Mn₃CoCu₂Al₆ (space group P4/mmm) by PBEsol → volume 13 Å³ per atom
Pb₂ZrTaO₆ (space group P4/mmm), (001) plane strained biaxially by -1.5% by PBEsol → volume 13 Å³ per atom
SiPd (space group I4̄m2) by PET-MAD-S 1.6 (machine-learned potential) → volume 15 Å³ per atom [measured: SiPd (Pnma): volume = 14.65 Å³/atom (diffraction)]
CsNbSe3 (space group Pm-3m) by vdW-DF-cx → volume 27 Å³ per atom
Zr₂As₂S (space group P6₃/mmc) by PBEsol → volume 21 Å³ per atom
Ru₃Ni (space group Cmc2₁) by PBE → volume 13 Å³ per atom
CuCo₂AlO₄ (space group C2/m) by PBE → volume 10 Å³ per atom
La₂ZnSiO₆ (space group P4/mmm) by PBEsol → volume 11 Å³ per atom
spinel CdIn₂O₄ (space group Fd3̄m), (001) plane strained biaxially by +2.4% by PBE → volume 15 Å³ per atom [measured: unstrained CdIn2O4 (Fd-3m): volume = 13.75 Å³/atom (diffraction)]
rutile TiO₂, uniaxial strain ε = -1.6% along [001] by GFN1-xTB (tight binding) → volume 9 Å³ per atom [measured: unstrained TiO2 (P42/mnm): volume = 10.39 Å³/atom (300 K, diffraction)]
Mo₂RuCuAl₈ (space group Pmm2), (001) plane strained biaxially by -1% by PBEsol → volume 17 Å³ per atom
Ag (space group Fm3̄m) by LAK → volume 19 Å³ per atom [measured: volume = 17.05 Å³/atom (293 K, diffraction)]
B2NP (space group Cmm2) by PBE+D3(BJ) → volume 13 Å³ per atom
ordered Hf₀.₇₅Zr₀.₂₅O₂ (space group P4̄2m), (001) plane strained biaxially by +0.5% by PBE → volume 11 Å³ per atom
AlInGa2O6 (space group Cm) by PBE → volume 12 Å³ per atom
Hf₂WSiC₄ (space group P3m1), under 6 GPa pressure by PET-OMAD-S (machine-learned potential) → volume 13 Å³ per atom